Simulation summary

According to r2SCAN+rVV10, Sr3MgNb2O9 (strontium magnesium niobate) (P-3m1) has a theoretical electronic band gap of 3.3 eV.
According to DFT-LDA, SnSb2O6 (R3) has an electron effective mass of 1.32 m0.
Measurements on unstrained CsCl (Fm-3m) find a volume of 43.24 Å³/atom (diffraction). At the GGA-PBEsol level, rock-salt caesium chloride (Fm-3m) (uniaxial strain ε = +2% along [110]) shows a volume of 41 Å3/atom.
At the GGA-PBEsol level, SbTaN2O (Fmmm) (remark: doubtful: the gap is so narrow that the bands may be inverted) shows a directionally averaged hole effective mass (harmonic mean) of 0.127 m0.
According to PBE+U, MnSrB3O7 (Cmme) has a magnetic moment of 0.3 μB per atom.
At the PBE+U level, Os2EuC2 (Fddd) shows a cell length a of 6.220 angstrom, a lattice constant b of 9.246 angstrom and a c of 10.07 angstrom.
At the SevenNet-l3i5 (machine-learned potential) level, AlInSe3 (R32) shows a volume of 24 Å3/atom.
According to GGA-PBE, hcp elemental ruthenium (under 4 GPa pressure) has an average DOS within approximately ±0.2 eV of the Fermi level of 0.794 states/eV per atom and a Fermi velocity averaged over the Fermi surface of 6.815 10⁵ m/s.
At the Stillinger-Weber (force field) level, Hg5SSe4 (I-4m2) shows a compression modulus of 55 GPa.
At the GGA-PBEsol level, Pt2Co3Fe5 (P4/mmm) ((001) in-plane biaxial strain of -3%, no out-of-plane cell relaxation) shows an average DOS within approximately ±0.2 eV of the Fermi level of 0.827 states/eV per atom, a spin polarization ratio near the Fermi energy of -50.40 %, a maximum site-projected spin moment of 2.726 μB and a mean in-plane stress (negative in compression) of -15.63 GPa.
According to BLYP, CdSiMoO6 (P312) (uniaxial strain ε = +3.6% along [1-100]) has a theoretical smallest direct gap of 1.887 eV.
According to GGA-PBEsol, MgZnO2 (P3m1) has a volume of 12 Å3/atom.
At the r²SCAN level, Sn2Cu3Ag3 (Pmm2) ((001) biaxial strain, ε = -2%) shows a cell length a of 4.422 angstrom, a lattice constant b of 5.771 angstrom, a c of 5.140 angstrom, a ρ of 9.517 g/cc, a nearest-neighbor distance averaged over all atoms of 2.743 angstrom and a d_min(Sn–first shell) of 2.745 angstrom.
According to HSE, SnZrS4 (Pc) has a theoretical electronic band gap of 0.9 eV.
At the DFT-LDA level, Y2InGaO6 (R3) (at 16 GPa) (remark: doubtful) shows a directionally averaged hole effective mass (harmonic mean) of 2.184 m0.
At the SevenNet-0 (machine-learned potential) level, AlGaN2 (P3m1) ((11-20) biaxial strain, ε = +1%) (remark: without LO-TO splitting) shows a maximum zone-center phonon frequency (no LO-TO splitting) of 651 cm^-1.